| Formula | Symmetry | System | measured | Theory | Remark | Room-temperature resistivity [μΩ-cm] |
|---|---|---|---|---|---|---|
| B2 ScAg | - | - | - | GGA-PBEsol | - | 22.1 |
| Au | - | (001) in-plane biaxial strain of -1% | unstrained Au (Fm-3m): resistivity 2.2 μΩ cm (bulk value) | GGA-PBEsol | - | 2.4 |
| NbMoAlC | P-6m2 | - | - | GGA-PBEsol | - | 20.4 |
| fluorite-type LaH2 | Fm-3m | (001) in-plane biaxial strain of -1% | unstrained LaH2 (Fm-3m): resistivity 30 μΩ cm (295 K) | r²SCAN | - | 21.2 |
| antifluorite Mg2Sn | Fm-3m | (001) in-plane biaxial strain of +3% | - | GGA-PBEsol | doubtful | 68.1 |
| Ru2RhPt | P4mm | - | - | GGA-PBEsol | - | 10.0 |
| rock-salt TiC | Fm-3m | +2.4% (001) biaxial strain, out-of-plane dimension fixed | unstrained TiC (cubic (A1), Fm-3m): resistivity 68 μΩ cm | r²SCAN | - | 15.1 |
| W | - | (111) in-plane biaxial strain of -2% | unstrained W (bcc, Im-3m): resistivity 5.6 μΩ cm | r²SCAN | - | 4.7 |